DFT results

With r²SCAN, we obtain for W$_2$Mo$_2$CrN$_5$ (P3m1, #156) (+0.75% uniaxial strain parallel to [0001]) an average strain perpendicular to the loading direction of -0.181 %.
With LDA, we obtain for MgGeP$_2$ (magnesium germanium phosphide) (I$\bar{4}$2d, #122) (external pressure of 6 GPa) a V/N of 20.0 Å³ per atom.
Calculations on MnCo2Al4 (R-3m) with PBEsol yield a length of lattice vector a of 4.052 Å, a lattice constant c of 19.28 Å, a crystallographic density D$_x$ of 5.102 g/cm3 and a ⟨d$_{NN}$⟩ of 2.416 Å.
Calculations on Ta$_3$Os (Pm$\bar{3}$n, #223) (+1.5% uniaxial strain parallel to [110]) with HSE06 yield a calculated electronic band gap of 0.00 eV.
With r²SCAN, we obtain for Zr2V2B3 (C2/m) a V/N of 13.7 Å³ per atom.
Calculations on Ga$_3$Al$_3$Sb$_2$PAs$_3$ (Cm, #8) (-3% uniaxial strain parallel to [100]) with PBEsol yield an orientationally averaged effective hole mass (harmonic average) of 0.152 m_0, an E$_{strain}$ of 7.100 meV atom⁻¹ and a longitudinal stress in uniaxial tension (+) or compression (−) of -3.037 GPa.
Calculations on NaO$_2$Br (C2/c, #15) (same cell size and shape as NaO$_2$Cl) with PBEsol yield an effective mass of electrons of 0.70 m_0.
Calculations on A15 Nb3Si (Pm-3n) (-2.25% biaxial strain in the (001) plane) with r²SCAN+rVV10 yield a near-Fermi-level density of states (DOS, window half-width ≈ 0.2 eV) of 0.979 states/eV per atom and a half-trace of the in-plane stress tensor (compression negative) of -8.247 GPa.
With r²SCAN, we obtain for ordered In$_{0.5}$Al$_{0.5}$Se$_{0.25}$S$_{0.75}$ (C2/m, #12) (C2/m site ordering, fraction of unlike pairs = 40%) a V/N of 26.6 Å³ per atom.
Calculations on CO$_2$ (carbon dioxide) (R$\bar{3}$c, #167) (external pressure of 3 GPa) with LDA yield a calculated electronic band gap of 6.58 eV.
With r²SCAN, we obtain for IrNiCu$_2$ (C2/m, #12) (biaxially strained by -2% in the (100) plane) a maximum distance from Ni to its first-shell neighbors of 2.621 Å and a (100) out-of-plane strain of 1.502 %.
With LDA, we obtain for Ti2VMo2 (R-3m) (remark: doubtful: it includes the strain energy of another functional's geometry) a formation energy per atom of -0.08 eV per atom.
Calculations on YTeS (Cm, #8) with PBEsol yield a formation energy per atom of -1.40 eV per atom.
With PBEsol, we obtain for Pd (Fm-3m) (-1.5% biaxial strain in the (111) plane) a near-Fermi-level density of states (DOS, window half-width ≈ 0.2 eV) of 2.138 states/eV per atom, an average Fermi velocity of 3.074 10⁵ m/s, an E$_{strain}$ of 6.028 meV atom⁻¹ and a half-trace of the in-plane stress tensor (compression negative) of -5.061 GPa.
With vdW-DF-C09, we obtain for NbIr$_2$Al (Fm$\bar{3}$m, #225) a near-Fermi-level density of states (DOS, window half-width ≈ 0.2 eV) of 1.436 states/eV per atom and an average Fermi velocity of 2.307 10⁵ m/s.
Calculations on LaGaO3 (Pm-3m) with mBEEF yield a photon energy at which the absorption coefficient reaches 10 μm⁻¹ of 4.323 eV, a reflectance (589 nm) of 14.21 %, a n(589 nm) of 2.210, a k (589 nm) of 0.000, a n(193 nm) of 2.673 and a k (193 nm) of 0.748.
Calculations on Hf$_2$TiO (Cc, #9) with r²SCAN yield a near-Fermi-level density of states (DOS, window half-width ≈ 0.2 eV) of 0.370 states/eV per atom, a G$_{VRH}$ of 71.17 GPa, a Hill Young's modulus E$_H$ of 185.5 GPa, an isotropic Poisson ratio (VRH) of 0.303, an isotropic aggregate V$_P$ of 4.803 km s⁻¹ and a transverse elastic wave velocity in the polycrystal of 2.553 km s⁻¹.
Calculations on Ce$_2$O$_2$Cl$_5$ (Cmmm, #65) with r²SCAN yield a V/N of 27.1 Å³ per atom.
Calculations on MnFe$_2$Pt$_2$Co$_5$ (P4mm, #99) with PET-OMat-S (machine-learned potential) yield an incompressibility of 179 GPa.
With WC, we obtain for FeAuSb$_4$ (P2/m, #10) (biaxially strained by +3% in the (001) plane) a near-Fermi-level density of states (DOS, window half-width ≈ 0.2 eV) of 0.686 states/eV per atom, an E$_{strain}$ of 21.53 meV atom⁻¹ and a half-trace of the in-plane stress tensor (compression negative) of 4.595 GPa.
Calculations on ZrBi (P2$_1$3, #198) with HSE12 yield an isotropic Poisson ratio (VRH) of 0.259, an isotropic aggregate V$_P$ of 4.215 km s⁻¹, a transverse elastic wave velocity in the polycrystal of 2.405 km s⁻¹ and a Debye temperature Θ$_D$ from the average sound velocity of 275.8 K.
With r²SCAN, we obtain for B-gadolinia (remark: doubtful) an orientationally averaged effective hole mass (harmonic average) of 1.635 m_0.
With PBE+U, we obtain for TlFeSi$_3$O$_8$ (P$\bar{1}$, #2) a length of lattice vector a of 7.505 Å, a unit-cell edge length b of 7.799 Å and a lattice constant c of 8.299 Å.
Calculations on Y$_2$MoO$_6$ (Aea2, #41) (same cell size and shape as Bi$_2$MoO$_6$) with PBEsol yield a ⟨d$_{NN}$⟩ of 1.988 Å and a mean bond length between the Y site and its 6 nearest neighbours of 2.335 Å.
With BEEF-vdW, we obtain for Ta$_2$Zn$_2$C (R$\bar{3}$m, #166) a V/N of 15.1 Å³ per atom.
Calculations on Cs$_3$VTe$_4$ (I$\bar{4}$3m, #217) with vdW-DF3-opt2 yield a V/N of 44.9 Å³ per atom.
With HISS+SOC, we obtain for ordered Ba$_2$Ir$_2$GaSi$_{0.5}$Ge$_{0.5}$ (I4mm, #107) a calculated electronic band gap of 0.00 eV.
Calculations on Ba$_3$GeO$_5$ (P$\bar{4}$3m, #215) with OFR2 yield a formation energy per atom of -2.54 eV per atom.
Calculations on BaSrYTaO$_6$ (I$\bar{4}$, #82) with HSE06 yield a formation energy per atom of -3.32 eV per atom.
Calculations on WRh3 (P63/mmc) with HSEsol yield a V/N of 13.5 Å³ per atom. Experimentally, WRh3 (P63/mmc) has a volume of 14.00 Å³/atom (diffraction).
With PBEsol, we obtain for TiZrCN (P4/mmm) a near-Fermi-level density of states (DOS, window half-width ≈ 0.2 eV) of 0.297 states/eV per atom, an average Fermi velocity of 6.652 10⁵ m/s, a G$_{VRH}$ of 189.5 GPa, a Hill Young's modulus E$_H$ of 458.6 GPa, a C11 of 527.2 GPa and a C12 of 181.0 GPa. In experiments on TiZrCN (alloy, Fm-3m), the Young's modulus is 430 GPa (sound velocity).
With LDA, we obtain for Tl$_3$AgH$_4$ (Imm2, #44) (remark: doubtful: it includes the strain energy of another functional's geometry) a formation energy per atom of 0.24 eV per atom.